Simulation summary

Li2Pd [P6/mmm] | DFT-r2SCAN | volume per atom 13.8 Å³ per atom; vs observed: volume 14.09 Å³/atom (diffraction)